DFT results

Within r2SCAN+SOC, the (100) face of Nb$_3$Si$_2$ (P4/mbm) (6.7 Å thick film) (remark: doubtful: it includes the strain energy of another functional's geometry) is found to have a surface energy of 2.66 J/m².
Within DFT (PBEsol), the $\mathrm{Se_{O}}$ defect in ScGeO (P4/nmm) (1 of 8 replaced) is found to have a substitution energy of 6.43 eV.
ordered Cd$_{0.5}$Zn$_{0.5}$Se (R3m) was studied in r2SCAN meta-GGA, where its computed widest gap near the Fermi level equals 1.166 eV and its computed gap between filled and empty levels equals 1.166 eV. Experimentally, Cd0.5Zn0.5Se (alloy, F-43m) has a band gap of 2.1 eV (experimental value quoted from Adachi's 2009 compilation).
The $\mathrm{Ir_{Ru}}$ defect in CaRuO$_4$ (I4$_1$/amd) (1 of 8 replaced) was studied in r2SCAN+rVV10, where its net spin moment of the cell equals 1 μB and its largest spin moment on one atom equals 0.888 μB.
alpha-RuP4 (P21/c) was studied in evGW0@PBEsol, where its computed band gap equals 0.97 eV. In the lab, RuP4 (P21/c) shows a band gap of 0.38 eV (r, CdP4 type, powder, 300 to 500 K, thermal gap, twice the resistivity activation energy, resistivity vs temperature).
Within DFT (PBEsol), the neutral $\mathrm{Vac_{Te}}$ defect (next to 2 La and 4 Sr) in SrLa$_4$Te$_5$ (I4/mmm) (30-atom host supercell, chemical potentials taken from the elemental phases) is found to have a defect formation energy of 3.93 eV.
Within DFT (PBEsol), the (11-20) surface of Sc3S2 (R-3m) (7.1 Å film) is found to have a density of states within about 0.2 eV of the Fermi level of 0.933 states/eV per atom.
Ir substituting for Hf in HfS3 (P21/m) (12.5% Ir) was studied in r2SCAN+D3(BJ), where its net spin moment of the cell equals 1 μB and its largest spin moment on one atom equals 0.296 μB.
Within GAM, the neutral $\mathrm{Pt_{i}}$ defect in ZrPt$_5$Zn$_4$ (P4/mmm) (40-atom host supercell, chemical potentials taken from the elemental phases) (remark: doubtful: it includes the strain energy of another functional's geometry) is found to have a defect formation energy of 6.40 eV.
The (100) face of Mn$_2$Pd$_6$Ag (C2/m) (8.2 Å thick film) was studied in HSE03 (remark: not the ground state; doubtful: it includes the strain energy of another functional's geometry), where its surface energy equals 1.57 J/m².
Mg$_6$S$_5$Se (R3) was studied in DFT (PBEsol), where its computed band gap equals 3.09 eV.
Within r2SCAN+rVV10, Ta substituting for Mo (site 1 of 2) in α-NiMoO4 (C2/m) (1 in 4) is found to have a net spin moment of the cell of 7 μB and a largest spin moment on one atom of 1.637 μB.